Calculated properties

BaRh2F12 (P-1, no. 2), Vac_F^{0} (site 1 of 6), 30-atom simulation cell by HSE06+D3(BJ) (remark: doubtful) → theoretical width of the largest electronic gap close to E_F 1.335 eV
ordered In0.75Al0.25N (P3m1, no. 156) by MVS → theoretical width of the largest electronic gap close to E_F 0.615 eV, theoretical energy separation between the highest filled and lowest empty states 0.615 eV
Tl3TiOF5 (P1, no. 1) by PBE0 → theoretical width of the largest electronic gap close to E_F 5.397 eV, theoretical energy separation between the highest filled and lowest empty states 5.397 eV
In2Si2O7 (C2/m, no. 12) by HISS → theoretical width of the largest electronic gap close to E_F 5.914 eV, theoretical energy separation between the highest filled and lowest empty states 5.914 eV
Mg3S2Se (Cc, no. 9) by HSE06 → theoretical width of the largest electronic gap close to E_F 4.068 eV, theoretical energy separation between the highest filled and lowest empty states 4.068 eV
GaSH (P1), P substituting for S (site 1 of 2), 1 in 8 by DD-RSH-CAM → theoretical width of the largest electronic gap close to E_F 1.579 eV, theoretical energy separation between the highest filled and lowest empty states 1.438 eV, net magnetic moment of the simulation cell (spin only) 1 Bohr magnetons, maximum spin magnetic moment on a single atom 0.279 Bohr magnetons
ordered Ga0.6Al0.4B2P3 (P1, no. 1), distant dopant pair by LDA → theoretical width of the largest electronic gap close to E_F 0.658 eV, theoretical energy separation between the highest filled and lowest empty states 0.658 eV
In3Ga3AlAs7 (P1, no. 1), Al_Ga^{0} (site 2 of 3), 28-atom simulation cell by HISS → theoretical width of the largest electronic gap close to E_F 1.371 eV, theoretical energy separation between the highest filled and lowest empty states 1.371 eV
HfSi2C3 (P3m1), In substituting for Si (site 3 of 4), 1 in 16 by HSE06 → theoretical width of the largest electronic gap close to E_F 1.146 eV, theoretical energy separation between the highest filled and lowest empty states 0.000 eV
hexagonal MoSi2 by TPSSh → theoretical width of the largest electronic gap close to E_F 0.529 eV, theoretical energy separation between the highest filled and lowest empty states 0.529 eV
CaZnAsH (R-3m, no. 166) by PBEsol+D3(BJ) → theoretical width of the largest electronic gap close to E_F 0.684 eV, theoretical energy separation between the highest filled and lowest empty states 0.684 eV
TiMnO4 (P21/c) by AM05 → theoretical width of the largest electronic gap close to E_F 0.393 eV, theoretical energy separation between the highest filled and lowest empty states 0.393 eV
LaTlI, two-dimensional structure by HSE06 → theoretical width of the largest electronic gap close to E_F 0.705 eV, theoretical energy separation between the highest filled and lowest empty states 0.705 eV
ordered Hg0.25Zn0.75S (P-43m, no. 215), Cl_S, 1/16 substitution by r²SCAN → theoretical width of the largest electronic gap close to E_F 1.657 eV, theoretical energy separation between the highest filled and lowest empty states 0.000 eV
ordered In0.25Ga0.75P0.5As0.5 (Pmm2, no. 25) by HSE06 → theoretical width of the largest electronic gap close to E_F 1.615 eV, theoretical energy separation between the highest filled and lowest empty states 1.615 eV
ordered HfSnS2.5Se1.5 (Pm, no. 6), Vac_Se^{0} (site 1 of 3), 24-atom simulation cell by r2SCAN0 → theoretical width of the largest electronic gap close to E_F 2.024 eV, theoretical energy separation between the highest filled and lowest empty states 2.024 eV
6H-ZnS (P63mc), Hg substituting for Zn (site 1 of 3), 1 in 24 by HSE06 → theoretical width of the largest electronic gap close to E_F 3.035 eV, theoretical energy separation between the highest filled and lowest empty states 3.035 eV [observed: undoped ZnS (6H, P63mc): band gap = 3.84 eV]
OsSi2 (Cmce, no. 64), Rh_Os (site 2 of 2), 1/8 substitution by LDA → theoretical width of the largest electronic gap close to E_F 0.470 eV, theoretical energy separation between the highest filled and lowest empty states 0.000 eV [observed: undoped OsSi2 (Cmce): band gap = 1.4 eV (approximate, from intrinsic conduction, high-temperature resistivity)]
double perovskite Sr2AlTaO6 (Fm-3m, no. 225), In_Ta, 1/4 substitution by HSE06 → theoretical width of the largest electronic gap close to E_F 4.909 eV, theoretical energy separation between the highest filled and lowest empty states 0.000 eV
Al7As4Sb3 (Imm2, no. 44), H_i^{0}, 70-atom simulation cell by LDA → theoretical width of the largest electronic gap close to E_F 0.906 eV, theoretical energy separation between the highest filled and lowest empty states 0.000 eV [observed: Al7As4Sb3 (alloy, F-43m): band gap = 1.64 eV (film, photocurrent spectrum)]
orthorhombic MgGeN2 (Pna21) by r2SCAN0 → theoretical width of the largest electronic gap close to E_F 5.192 eV, theoretical energy separation between the highest filled and lowest empty states 5.192 eV [observed: MgGeN2 (Pna21): band gap = 4.28 eV (film, optical transmittance)]
rock-salt YN (Fm-3m, no. 225), Ce_Y, 1/16 substitution by HSE06 → theoretical width of the largest electronic gap close to E_F 1.064 eV, theoretical energy separation between the highest filled and lowest empty states 0.000 eV [observed: undoped YN (Fm-3m): band gap = 1.5 eV]
PtAgO2 (C2/m, no. 12) by HSE06 → theoretical width of the largest electronic gap close to E_F 1.252 eV, theoretical energy separation between the highest filled and lowest empty states 1.252 eV
In5Al2Sb7 (Cm, no. 8), B_Al (site 1 of 2), 1/6 substitution by r2SCANh → theoretical width of the largest electronic gap close to E_F 0.494 eV, theoretical energy separation between the highest filled and lowest empty states 0.494 eV
In3Al2P3Sb2 (Cm) by GW (G0W0 from HSE06) → theoretical width of the largest electronic gap close to E_F 1.327 eV, theoretical energy separation between the highest filled and lowest empty states 1.327 eV
BaO8Cl2 (Fddd), neutral O interstitial, 44-atom cell by mBJ → theoretical width of the largest electronic gap close to E_F 6.468 eV, theoretical energy separation between the highest filled and lowest empty states 6.468 eV
ordered In0.25Al0.75P0.5As0.5 (Amm2, no. 38), Vac_As^{0} (next to 4 Al), 32-atom simulation cell by GW (G0W0 from r2SCAN) (remark: doubtful) → theoretical width of the largest electronic gap close to E_F 0.458 eV
Zn6S3Se2Te (C222, no. 21), Vac_S^{0} (site 1 of 2), 24-atom simulation cell by DD-RSH-CAM → theoretical width of the largest electronic gap close to E_F 2.697 eV, theoretical energy separation between the highest filled and lowest empty states 2.697 eV
α-Cu3V2O8, Br_O (site 2 of 4), 1/16 substitution by B3LYP (remark: doubtful) → theoretical width of the largest electronic gap close to E_F 1.187 eV [observed: undoped Cu3V2O8 (P-1): band gap = 2.18 eV (powder, diffuse reflectance)]
RbScTe2 (P63/mmc, no. 194), Vac_Rb^{0}, 32-atom simulation cell by TM → theoretical width of the largest electronic gap close to E_F 1.016 eV, theoretical energy separation between the highest filled and lowest empty states 0.000 eV
2H-SnS2, Bi_Sn, 1/9 substitution by r2SCAN50 (remark: doubtful: a hybrid seldom loses a moment, so this one has probably kept a false state from its start) → theoretical width of the largest electronic gap close to E_F 1.751 eV, theoretical energy separation between the highest filled and lowest empty states 0.000 eV, net magnetic moment of the simulation cell (spin only) 0.000 Bohr magnetons, maximum spin magnetic moment on a single atom 0.000 Bohr magnetons [observed: undoped SnS2 (P-3m1): band gap = 2.28 eV (single crystal, 300 K, indirect, XPS and IPES)]
cubic antiperovskite Ca3GeO (Pm-3m, no. 221), Te_Ge, 1/8 substitution by HSE06 → theoretical width of the largest electronic gap close to E_F 0.491 eV, theoretical energy separation between the highest filled and lowest empty states 0.000 eV [observed: undoped Ca3GeO (Imma): band gap = 0.8 eV (powder, diffuse reflectance)]